{"compound": "Zr4CN3", "space_group": "C2/m, no. 12", "method": "SevenNet-0 (machine-learned potential)", "remark": "without LO-TO splitting", "top optical phonon [cm-1]": 549}
{"compound": "ordered Ta0.5Nb0.5N", "space_group": "Imm2, no. 44", "method": "PET-OMat-S (machine-learned potential)", "remark": "without LO-TO splitting", "top optical phonon [cm-1]": 586}
{"compound": "GaAl4P3As2", "space_group": "Imm2, no. 44", "method": "PET-MAD-S 1.6 (machine-learned potential)", "remark": "without LO-TO splitting", "top optical phonon [cm-1]": 441}
{"compound": "TaVC", "space_group": "P3m1, no. 156", "method": "DFT (PBEsol)", "remark": "without LO-TO splitting", "top optical phonon [cm-1]": 669}
{"compound": "ordered AlP0.2As0.8", "space_group": "R3m, no. 160", "method": "MACE-MPA-0 (machine-learned potential)", "remark": "without LO-TO splitting", "top optical phonon [cm-1]": 408}
{"compound": "SnSi2CGe2", "space_group": "Imm2", "method": "PET-MAD-S 1.6 (machine-learned potential)", "remark": "without LO-TO splitting", "top optical phonon [cm-1]": 764}
{"compound": "Re2Ni4GaAl", "space_group": "C2/m, no. 12", "method": "PET-OMat-S (machine-learned potential)", "remark": "without LO-TO splitting", "top optical phonon [cm-1]": 333}
{"compound": "TlGaSSe", "space_group": "P3m1, no. 156", "method": "SevenNet-0+D3(BJ) (machine-learned potential)", "remark": "without LO-TO splitting", "top optical phonon [cm-1]": 251}
{"compound": "ZrCoNiSi2", "space_group": "I-4m2, no. 119", "method": "MACE-MPA-0 (machine-learned potential)", "remark": "without LO-TO splitting", "top optical phonon [cm-1]": 439}
{"compound": "BiSbSe2Te", "space_group": "C2/m, no. 12", "expt.": "BiSbSe2Te (alloy, R-3m): highest zone-centre phonon = 186.6 cm⁻¹ (5 K, Raman)", "method": "MACE-MPA-0+D3(BJ) (machine-learned potential)", "remark": "without LO-TO splitting", "top optical phonon [cm-1]": 190}
{"compound": "HfTiNi2Sn2", "space_group": "Pmn21, no. 31", "method": "r2SCAN meta-GGA", "remark": "without LO-TO splitting", "top optical phonon [cm-1]": 268}
{"compound": "InBiPCl", "space_group": "R3m, no. 160", "method": "SevenNet-l3i5+D3(BJ) (machine-learned potential)", "remark": "without LO-TO splitting", "top optical phonon [cm-1]": 241}
{"compound": "SnGe2SeTe2", "space_group": "P3m1, no. 156", "method": "PET-OMat-S (machine-learned potential)", "remark": "without LO-TO splitting", "top optical phonon [cm-1]": 172}
{"compound": "IrPd", "space_group": "P4/mmm, no. 123", "method": "DFT (PBE)", "remark": "without LO-TO splitting", "top optical phonon [cm-1]": 200}
{"compound": "MoSi3C4", "space_group": "P3m1, no. 156", "method": "DFT (PBEsol)", "remark": "without LO-TO splitting", "top optical phonon [cm-1]": 819}
{"compound": "HgZnSeTe", "space_group": "R3m, no. 160", "method": "DFT (PBEsol)", "remark": "without LO-TO splitting", "top optical phonon [cm-1]": 207}
{"compound": "KY2AgO4", "space_group": "C2/m, no. 12", "method": "DFT (PBEsol)", "remark": "without LO-TO splitting", "top optical phonon [cm-1]": 493}
{"compound": "Ti2NCl", "space_group": "P-6m2, no. 187", "method": "PET-OMAD-S (machine-learned potential)", "remark": "without LO-TO splitting", "top optical phonon [cm-1]": 484}
{"compound": "TiSiN2O", "space_group": "Cc, no. 9", "method": "MACE-MPA-0 (machine-learned potential)", "remark": "without LO-TO splitting", "top optical phonon [cm-1]": 815}
{"compound": "WMoSe2Te2", "space_group": "Pmn21, no. 31", "method": "PBE+D3(BJ)", "remark": "without LO-TO splitting", "top optical phonon [cm-1]": 298}
{"compound": "VW2", "space_group": "Fmmm, no. 69", "method": "PET-OMAD-S (machine-learned potential)", "remark": "without LO-TO splitting", "top optical phonon [cm-1]": 268}
{"compound": "NaSbSeTe", "space_group": "Pmn21, no. 31", "method": "DFT-LDA", "remark": "doubtful; without LO-TO splitting", "top optical phonon [cm-1]": 242}
{"compound": "HfTiGeSi3", "space_group": "C2, no. 5", "method": "SevenNet-l3i5 (machine-learned potential)", "remark": "without LO-TO splitting", "top optical phonon [cm-1]": 385}
{"compound": "MnFeNi2", "space_group": "I-4m2", "method": "PET-OMat-S (machine-learned potential)", "remark": "not the ground state; without LO-TO splitting", "top optical phonon [cm-1]": 264}
{"compound": "Co2PdNi", "space_group": "R-3m, no. 166", "method": "EAM (force field)", "remark": "without LO-TO splitting", "top optical phonon [cm-1]": 307}
{"compound": "ScInN2", "space_group": "R-3m", "method": "r²SCAN+D3(BJ)", "remark": "without LO-TO splitting", "top optical phonon [cm-1]": 609}
{"compound": "In5P2As2Sb", "space_group": "I-4m2", "method": "DFT-LDA", "remark": "without LO-TO splitting", "top optical phonon [cm-1]": 308}
{"compound": "NbPt2Al3", "space_group": "Pmc21, no. 26", "method": "MACE-MPA-0 (machine-learned potential)", "remark": "doubtful: it relaxed to a cell whose proportions differ from the given one's by over 8%; without LO-TO splitting", "top optical phonon [cm-1]": 321}
{"compound": "TiRuNiAl", "space_group": "P4mm, no. 99", "method": "DFT (PBEsol)", "remark": "without LO-TO splitting", "top optical phonon [cm-1]": 411}
{"compound": "BaCeO2F2", "space_group": "R3m", "method": "SevenNet-l3i5 (machine-learned potential)", "remark": "without LO-TO splitting", "top optical phonon [cm-1]": 585}
{"compound": "W3Ge2Si4", "space_group": "C2/m, no. 12", "method": "MACE-MPA-0 (machine-learned potential)", "remark": "without LO-TO splitting", "top optical phonon [cm-1]": 378}
{"compound": "WAlN2", "space_group": "P3m1", "method": "PET-OMat-S (machine-learned potential)", "remark": "without LO-TO splitting", "top optical phonon [cm-1]": 759}